Calculated properties

B20 RuGe (P213), -0.75% biaxial strain in the (001) plane; AM05 (remark: doubtful: the gap is so narrow that the bands may be crossed or inverted); theoretical bandgap 0.1 eV; vs lab value: unstrained RuGe (B20 cubic, P213): band gap = 0.15 eV (ceramic, electrical resistivity)
W2S3Se (Cm), -0.5% uniaxial strain along [010]; PBE; theoretical bandgap 0.9 eV
BiScO3 (R3c), under biaxial strain of -1.5% in the (0001) plane, other dimensions fixed; HSE06; theoretical bandgap 4.2 eV
Sn2GeSi5 (P3m1); TPSS; theoretical bandgap 0.0 eV